With r2SCAN meta-GGA, we obtain for SnHgCuNaSSe3 (space group P1) a mean Cu–neighbor distance (4 nearest neighbors) of 2.386 angstrom.
Calculations on Al2PdIr2FeTi2 (space group P-4m2) ((001) plane strained biaxially by -1%) with SevenNet-l3i5 (machine-learned potential) yield a mean atomic volume of 14 A^3/atom.
Calculations on VLu2AsO8 (space group I-4m2) with mBEEF yield a hole effective mass (harmonic mean over directions) of 5.143 m0.
Calculations on Ga2NP (space group Pmc21) with PBEsol on HSE06 bands + SOC yield a directionally averaged electron mobility at 300 K of 1536 cm2/V·s.
Calculations on Ni2AlRu3 (space group P3m1) with HSE06 hybrid DFT yield a compression modulus of 250 GPa.
With DFT (PBEsol), we obtain for Co4AlTi3 (space group Im-3m) a mean atomic volume of 12 A^3/atom.
Calculations on WZrTa2C2 (space group P3m1) with DFT (PBEsol) yield a formation energy per atom of -0.5 eV per atom.
Calculations on SnPb4Se3Te2 (space group R3m) with r²SCAN+rVV10+SOC (remark: doubtful: it includes the strain energy of another functional's geometry) yield a formation energy per atom of -0.5 eV per atom.
With SG4, we obtain for Sn3Pd2 (space group P-3m1) (using the Pd2Ga3 cell parameters) (remark: without LO-TO splitting) an ω_max(Γ) of 279 1/cm.
Calculations on A15 Ta3Au (space group Pm-3n) (-0.5% uniaxial strain along [001]) with r2SCAN meta-GGA yield a mass per unit volume of 17.42 g/cm^3, an average distance from each atom to its closest neighbor of 2.676 angstrom, a minimum distance from Au to its nearest neighbors of 2.902 angstrom, a first-shell Au bond distance (max.) of 2.915 angstrom and a mean ε_trans of 0.112 %.
With r2SCAN meta-GGA, we obtain for Ca3SiO (space group Imma) (-3.6% uniaxial strain along [010]) an energy difference ΔE with respect to the unstrained lattice of 11.55 meV per atom and a tension-positive uniaxial stress of -5.052 GPa.
Calculations on B20 NiSi (space group P213) (+1.2% uniaxial strain along [111]) with r²SCAN+rVV10 yield an average DOS within approximately ±0.2 eV of the Fermi level of 0.311 states/eV per atom.
Calculations on lanthanum niobate (space group I41/a) with SOGGA yield a mean atomic volume of 14 A^3/atom. Experimentally, LaNbO4 (C2/c) has a volume of 13.95 Å³/atom (diffraction).
With Stillinger-Weber (force field), we obtain for Cd5STe4 (space group R3m) (ε_[1-100] = +1.6%, uniaxial) a lowest optical phonon frequency at Γ (imaginary shown as negative) of 31.64 1/cm.
With HSE06 hybrid DFT, we obtain for LiScSSe (space group R3m) a theoretical bandgap of 2.4 eV.
With DD-r²SCANH, we obtain for CaHSCl (space group P63mc) (on the lattice of SrHSCl) a theoretical minimum direct energy gap of 6.996 eV.
With r2SCAN meta-GGA, we obtain for MoPd4 (space group I4/m) (+3% biaxial strain in the (001) plane, other dimensions held) (remark: without LO-TO splitting) an ω_max(Γ) of 188 1/cm.
With r2SCAN meta-GGA, we obtain for Zn2SnMgTe4 (space group C2/m) a lowest optical phonon frequency at Γ (imaginary shown as negative) of 35.82 1/cm.
With DFT (PBEsol), we obtain for Ni2ZrP2 (space group P-3m1) a mean atomic volume of 14 A^3/atom.
Calculations on Al7N2P5 (space group R3m) with r2SCAN meta-GGA (remark: without LO-TO splitting) yield an ω_max(Γ) of 743 1/cm.
With PBEsol+D3(BJ), we obtain for CaCdTe2 (space group P4/mmm) an average DOS within approximately ±0.2 eV of the Fermi level of 0.272 states/eV per atom and a mean magnitude of the group velocity on the Fermi surface of 4.088 10⁵ m/s.
With HSE06 hybrid DFT, we obtain for WCaSrBaO6 (space group Cm) (remark: doubtful: the cell and its end members may not have kept one structure) a Ba2CaWO6–Sr2CaWO6 mixing energy (C2/m endmembers as reference) of 7.892 meV per atom.
With r2SCAN meta-GGA, we obtain for TaTiBa2O6 (space group P4/mmm) a formation energy per atom of -3.3 eV per atom.
With DFT (PBEsol), we obtain for elpasolite-type GaK2NaF6 (space group Fm-3m) a formation energy per atom of -2.8 eV per atom.
Calculations on Pd2KP2 (space group I4/mmm) with PET-MAD-S 1.6 (machine-learned potential) yield an elastic tensor component C44 of 13.09 GPa, a νH of 0.241, a longitudinal sound velocity vl (polycrystalline) of 3.421 km s⁻¹, a transverse wave speed cT in a polycrystalline solid of 1.998 km s⁻¹ and a θD^el of 238.2 K.
Calculations on Ru2SiP (space group P4/mmm) with DFT (PBEsol) yield a mean atomic volume of 12 A^3/atom.
Calculations on GaAlPt4Fe4 (space group P2/m) with MACE-MPA-0 (machine-learned potential) yield a mean atomic volume of 14 A^3/atom.
With PET-OMat-S (machine-learned potential), we obtain for GaAl4N2P3 (space group I-4m2) (remark: without LO-TO splitting) an ω_max(Γ) of 577 1/cm.
Calculations on AlGa3N2Sb2 (space group Cmm2) with r2SCAN meta-GGA yield a lowest optical phonon frequency at Γ (imaginary shown as negative) of -198.3 1/cm.
Calculations on IrPbCsH6 (space group P3m1) (using the RbPbIrH6 cell parameters) with r2SCAN meta-GGA yield a lowest optical phonon frequency at Γ (imaginary shown as negative) of 49.38 1/cm, an average electronic part of the relative permittivity of 4.949, a long-wavelength refractive index n∞ averaged over polarisation directions of 2.225 and a birefringence Δn (ne − no) of -0.440.
With r2SCAN meta-GGA, we obtain for In6Cd3SrO12Te (space group R3m) (remark: doubtful) an average electronic part of the relative permittivity of 3.983 and a long-wavelength refractive index n∞ averaged over polarisation directions of 1.996.
Calculations on ZrTiSnTe6 (space group P3m1) with DFT-LDA yield a mean atomic volume of 28 A^3/atom.